When lanthanum nickel carbide (Amm2) is calculated with optB88-vdW, the mean atomic volume is 14.0 Å3/atom. We ran DFT-PBE on Li2PbGeS4 (I-42m) and found that its mean atomic volume is 21.4 Å3/atom. When Mg4Nb2O9 (P-3c1) is measured, the volume is 10.79 Å³/atom (diffraction). When corundum-type Mg4Nb2O9 is calculated with r2SCAN0, the mean atomic volume is 10.6 Å3/atom. When CdI2-type manganese iodide is calculated with BLYP (remark: it relaxed far from the starting structure), the mean atomic volume is 65.4 Å3/atom. We ran vdW-DF3-opt2 on D022 titanium trialuminide (I4/mmm) and found that its mean atomic volume is 15.7 Å3/atom. As measured, RbOs2O6 (Fd-3m) has a volume of 14.34 Å³/atom (2 K, diffraction). We ran optB86b-vdW on RbOs2O6 (Fd-3m) and found that its mean atomic volume is 14.5 Å3/atom. When potassium cyanide (Pmmn) is calculated with SCAN, the mean atomic volume is 22.1 Å3/atom. As measured, Th2S3 (Pnma) has a volume of 23.61 Å³/atom (diffraction). We ran BLYP on thorium sesquisulfide (Pnma) and found that its mean atomic volume is 24.9 Å3/atom. Experiment gives CsLaP4O12 (P21) a volume of 16.23 Å³/atom (293 K, diffraction). When CsLaP4O12 (P21) is calculated with rVV10, the mean atomic volume is 16.6 Å3/atom. We ran LAK on Ca12Al14O33 (I-4) and found that its mean atomic volume is 14.7 Å3/atom. We ran LAK on La3Si2 (P4/mbm) and found that its mean atomic volume is 29.4 Å3/atom. Measurements on Ba2YbTaO6 (Fm-3m) find a volume of 14.77 Å³/atom (diffraction). We ran DFT-PBEsol on Ba2YbTaO6 (Fm-3m) and found that its mean atomic volume is 14.6 Å3/atom. Measurements on LaIr2 (Fd-3m) find a volume of 18.92 Å³/atom (diffraction). When C15 LaIr2 is calculated with DFT (LDA), the mean atomic volume is 18.2 Å3/atom. Experiment gives IrS2 (Pnma) a volume of 16.54 Å³/atom (diffraction). We ran optB86b-vdW on iridium(IV) sulfide (Pnma) and found that its mean atomic volume is 16.9 Å3/atom. Experiment gives Cu3PS4 (Pmn21) a volume of 17.52 Å³/atom (diffraction). When enargite-type copper thiophosphate is calculated with r2SCAN-L, the mean atomic volume is 17.3 Å3/atom. As measured, ScAg (Pm-3m) has a volume of 19.86 Å³/atom (diffraction). When B2 ScAg (Pm-3m) is calculated with PET-OMATPES (a learned potential that was trained on r2SCAN), at its own relaxed structure and not DFT's, the mean atomic volume is 20.0 Å3/atom.